Calculations on CuSi2BAs4 (I-42m, no. 121) with r2SCAN yield a bulk modulus of 96 GPa.
Calculations on the (001) facet of CaSc3Ge4Te4 (P4mm, no. 99) with r2SCAN+rVV10 yield a surface energy of 0.5 J/m².
Calculations on Mg3MoB8 (P6/mmm, no. 191) with r2SCAN yield a net magnetic moment of 0.0 μB per atom.
With r2SCAN+rVV10, we obtain for TiTaS4 (P2/m, no. 10) a formation energy of -1.4 eV per atom.
With HSE06, we obtain for Cu2InSbS4 (Cm) a calculated least direct gap of 1.49 eV.
Calculations on SrCeCu2O4 (C2/m) with r2SCAN+U yield a shear modulus of 27 GPa and a Young's modulus of 74 GPa.
Calculations on HgCdAsI (Pna2_1, no. 33) with r2SCAN+rVV10 yield a volume of 34 Å³ per atom.
With r2SCAN, we obtain for the (210) surface of TaCuSi (Pnma) a work function of 4.7 eV.
Calculations on PbNd3Sn3TaO14 (C2/c, no. 15) with r2SCAN (remark: 4f levels left out) yield a calculated band gap of 2.9 eV.
Calculations on Ba2ZrWO6 (Fm-3m, no. 225) with r2SCAN yield a bulk modulus of 178 GPa.
With r2SCAN, we obtain for the (11-23) facet of PZT 50/50 (R3m, no. 160) a surface energy of 1.0 J/m².
Calculations on monoclinic tungsten dioxide with r2SCAN yield a formation energy of -2.1 eV per atom. When it is measured, the formation enthalpy is -589.6 kJ/mol, or -2.037 eV/atom (298 K, Kubaschewski thermochemical tables).
Calculations on Cd3ZnS4 (I-42m) with r2SCAN yield a volume of 24 Å³ per atom.
With HSE06, we obtain for YNb3O6 (P6_322, no. 182) a calculated band gap of 2.3 eV.
With r2SCAN+rVV10, we obtain for the (610) surface of YIn11N12 (Pmc21) a surface energy of 1.6 J/m².
Calculations on Ag3Au3Ge10P12 (R3m, no. 160) with r2SCAN yield a volume of 20 Å³ per atom.
Calculations on LiBi2 (I4/mmm, no. 139) with optB86b-vdW yield a net magnetic moment of 0.0 μB per atom.
Calculations on LiCu3Ge2O6 (R-3c, no. 167) (temperature: 300) with r2SCAN yield a lattice thermal conductivity along c at 300 K by the Boltzmann equation in r2SCAN of 13.08 W/(m K) and a rise in the lattice thermal conductivity in r2SCAN at 300 K with one isotope of each element of 2.6 %.
Calculations on NbRhGe (Pnma, no. 62) with r2SCAN+rVV10 yield a free path beyond which half of the heat is carried at 300 K by the Boltzmann equation in r2SCAN of 77.4 nm and a share of the heat-carrying phonons' scattering that is by four-phonon collisions at 300 K by the Boltzmann equation in r2SCAN of 2.2 %.
Calculations on BaBiO2Br (Pnma) with r2SCAN+rVV10 yield a shear modulus of 25 GPa and a Young's modulus of 62 GPa.
With r2SCAN+U, we obtain for Na2PbNiO4 (C2/c, no. 15) (remark: without scattering by spins) a lattice thermal conductivity along a at 300 K by the Boltzmann equation in r2SCAN+U of 3.60 W/(m K), a lattice thermal conductivity along b at 300 K by the Boltzmann equation in r2SCAN+U of 4.49 W/(m K), a lattice thermal conductivity along c at 300 K by the Boltzmann equation in r2SCAN+U of 5.55 W/(m K), a lattice thermal conductivity in its best direction at 300 K by the Boltzmann equation in r2SCAN+U of 5.55 W/(m K) and a mean lattice thermal conductivity with one isotope of each element at 300 K by the Boltzmann equation in r2SCAN+U of 4.49 W/(m K).
With r2SCAN, we obtain for AgCu2TaSe4 (P-42m) a density of 6.08 g/cm³, an energy above competing phases of -7 meV/atom and a cohesive energy of 4.16 eV/atom.
Calculations on Gd2Te2O7 (Fd-3m, no. 227) with r2SCAN (remark: the magnetic order is undecided) yield a largest atomic moment of 6.87 μB, a magnetisation of 0.00 T and a lead of parallel spins over the best other order of -2 meV per magnetic atom.
Calculations on Be5CO5 (Pmn2_1, no. 31) with r2SCAN yield a density of 2.79 g/cm³, an energy above competing phases of 85 meV/atom, a cohesive energy of 6.33 eV/atom and a states at Fermi level of 0.00 per eV per atom.
With r2SCAN+rVV10, we obtain for Ga2Al3Sb3Te3 (P1, no. 1) a bulk modulus of 42 GPa.
With r2SCAN, from the optical spectrum, we obtain for Cu21OTe16 (Pm, no. 6) a plasma energy of the free electrons of 1.82 eV.
Calculations on MgAl2SiN4 (Cmc2_1, no. 36) with r2SCAN yield an electronic permittivity by r2SCAN of 4.16.
With r2SCAN, we obtain for ZnTa2O6 (P42/mnm) a shear modulus of 91 GPa and a Young's modulus of 237 GPa.
Calculations on ZrTeSe2 (Pnma, no. 62) (carriers: both) with HSE06 yield a least vertical distance from the holes' band to the next, near its edge, in HSE06 of 0.05 eV, a contrast between the electrons' and the holes' directions in HSE06 of 90.7 and a mean mass of the heavier carrier in HSE06 of 0.51 mₑ.
Calculations on the (112) facet of Li3MgNiO2F3 (I4mm, no. 107) with r2SCAN yield a surface energy of 0.8 J/m².
Calculations on YAlN2 (P3_121, no. 152) with r2SCAN, for one domain at 0 K yield a size of the longitudinal piezoelectric coefficient d along c of 0.0 pC/N.
Calculations on InGa3O6 (Cm, no. 8) with HSE06 yield a net magnetic moment of 0.0 μB per atom.